First-principles data

| Formula | Symmetry | Case | Functional | Remark | Result | experimental value |
|---|---|---|---|---|---|---|
| ScTe | P6_3/mmc | +1.5% biaxial strain in the (10-10) plane | r2SCAN | - | mean atomic volume 25.8 Å³/atom | unstrained ScTe (P63/mmc): volume = 24.71 Å³/atom (293 K, diffraction) |
| AlAsO4 | C2 | - | PBEsol | - | mean atomic volume 15.2 Å³/atom | AlAsO4 (P3121): volume = 13.61 Å³/atom (173 K, diffraction) |
| Ge2STe3 | P-3m1 | - | LDA | doubtful: it includes the strain energy of another functional's geometry | E_f -0.03 eV atom⁻¹ | - |
| SnCdMg2Se4 | C2 | - | HLE17 | - | DOS within ~0.4 eV of E_F 0.036 states/eV per atom | - |
| PtRu7 | Fmm2 | -2% uniaxial strain along [010] | GFN1-xTB (tight binding) | - | mean atomic volume 14.4 Å³/atom | - |
| Mo | P6/mmm | - | EAM (force field) | doubtful: it relaxed to a cell whose proportions differ from the given one's by over 8% | bulk modulus B_0 142 GPa | Mo (Im-3m): bulk modulus = 272.5 GPa (300 K) |
| C5H9I4Hg2NO2 | P1 | - | r²SCAN+D3(BJ) | - | calculated E_gap 2.79 eV | - |
| PtCo2Fe | P4/mmm | - | PBEsol | - | mean atomic volume 11.9 Å³/atom | - |